DFT results

SiH (P-3m1, #164), (0001)-plane biaxial strain: -2% / rev-vdW-DF2 (remark: doubtful) / harmonic average of the effective mass of holes over crystal directions: 0.292 m_e
carbon (C) (Fd-3m, #227), (001)-plane biaxial strain: -1% / PET-OMat-S (machine-learned potential) / mean atomic volume: 5.6 A^3/atom [expt.: unstrained C (Fd-3m): volume 5.67 Å³/atom (323 K, diffraction)]